First-principles data

When monoclinic Tl₂NiGeO₅ (P2₁/m) is calculated with r2SCAN+U, the average volume per atom is 14.2 Å³/atom.

When orthorhombic WFe₂CoP₂ (Pmn2₁) is calculated with revTPSS (remark: the magnetic order is undecided), the maximum atomic magnetic moment μ_max is 1.86 μB, the saturation magnetization is 0.41 T, the modulus of the electron spin polarization P(EF) is 17 % and the energy by which FM order is favored over the best competing order is 6 meV per magnetic atom.

When tetragonal LaMoN₃ (P4mm) is calculated with r2SCAN, the average volume per atom is 13.7 Å³/atom.

We ran r2SCAN on ScTiMn3Fe (C2/m) and found that its compression modulus is 83 GPa.

When hexagonal Fe₄Ru₃Pd (P6̄m2) is calculated with r2SCAN, the maximum atomic magnetic moment μ_max is 2.98 μB, the saturation magnetization is 0.00 T, the modulus of the electron spin polarization P(EF) is 0.00 % and the energy by which FM order is favored over the best competing order is -172 meV per magnetic atom.

We ran r2SCAN+rVV10 on monoclinic LuAl₃O₆ (C2/c) and found that its calculated Eg^dir is 5.44 eV.

When cubic TaNb₃Mn₈Sn₄ (Pm3̄m) is calculated with r2SCAN, the compression modulus is 118 GPa.

When trigonal Au₂SbI (P3̄) is calculated with r2SCAN+rVV10, the average volume per atom is 28.6 Å³/atom.

We ran r2SCAN on monoclinic Cd₂BeO₃ (P2₁) and found that its average volume per atom is 11.2 Å³/atom.

When orthorhombic RhSb₂ (rhodium diantimonide) (Pnnm) is calculated with r2SCAN+rVV10, the average volume per atom is 22.0 Å³/atom. Experiment gives RhSb2 (P21/c) a volume of 21.58 Å³/atom (diffraction).

We ran r2SCAN, by a search for non-collinear orders on tetragonal Sm₂MoMn₃Ge₄ (P4̄m2) (remark: 4f moments left out) and found that its M_tot (noncollinear) is 4.03 μB per formula unit.

When triclinic Y₂SbO₅ (P1̄) is calculated with r2SCAN+rVV10, the average volume per atom is 13.5 Å³/atom.

When tetragonal Ta₃N₂ (I4/mmm) is calculated with PET-MAD, harmonic, on a structure that the potential relaxed and DFT didn't, the lowest Γ-point optical phonon frequency from a machine-learned potential (negative if imaginary) is 110 cm^-1, the MLIP highest zone-center phonon frequency without the non-analytical correction is 609 cm^-1, the lowest cell-doubling zone-boundary phonon frequency (MLIP, imaginary modes shown as negative) is 63 cm^-1, the most negative phonon frequency (MLIP, 0 if no imaginary modes) is 0 cm^-1, the maximum phonon frequency (machine-learning potential) is 630 cm^-1 and the mean phonon frequency ⟨ω⟩ (MLIP) is 300 cm^-1.

When NiCrO3 (R-3) is calculated with r2SCAN, the formation energy per atom is -1.78 eV atom⁻¹.

We ran r2SCAN+rVV10 on orthorhombic Y₂VTe₅ (Cmcm) and found that its average volume per atom is 29.5 Å³/atom.

When rhombohedral Ni₂CrRuO₆ (R3̄) is calculated with r2SCAN+U, the D_calc is 6.00 g/cm³ and the energy relative to competing phases is 67 meV atom⁻¹.

When Ca2Ga(CN2)2N (Cm) is calculated with r2SCAN, the D_calc is 3.01 g/cm³, the energy relative to competing phases is 56 meV atom⁻¹ and the E_coh per atom is 5.51 eV atom⁻¹.

When cubic Li₃Mg₂Mo₃O₈ (I2₁3) is calculated with r2SCAN+U, the calculated energy gap is 3.34 eV.

When the (010) facet of orthorhombic Li₄SbN₃ (Ibca) is calculated with r2SCAN, the surface energy per unit area is 1.03 J/m^2.

When orthorhombic SrCrCoPdP₃ (Cmc2₁) is calculated with r2SCAN, the net magnetic moment μ is 0.42 μ_B/atom.

When Ga4Al2Te3S3 (Cm) is calculated with G0W0 with spin-orbit coupling, the calculated energy gap is 2.27 eV.

When monoclinic NH₄CrCl₃ (Cc) is calculated with r2SCAN+rVV10, the maximum atomic magnetic moment μ_max is 3.41 μB, the saturation magnetization is 0.00 T and the energy by which FM order is favored over the best competing order is -29.9 meV per magnetic atom.

We ran r2SCAN on hexagonal Th₃Mn₃Fe₈B₄ (P6/mmm) (remark: the magnetic order is undecided) and found that its maximum atomic magnetic moment μ_max is 2.74 μB, its saturation magnetization is 1.11 T, its modulus of the electron spin polarization P(EF) is 77 % and its energy by which FM order is favored over the best competing order is 1 meV per magnetic atom.

We ran HSE06 on orthorhombic KMnO₄ (potassium permanganate) (Pnna) and found that its calculated Eg^dir is 3.51 eV, its D_calc is 2.43 g/cm³ and its energy relative to competing phases is 240 meV atom⁻¹. In experiments on KMnO4 (orthorhombic, Pnma), the density is 2.7 g/cm³ (298 K).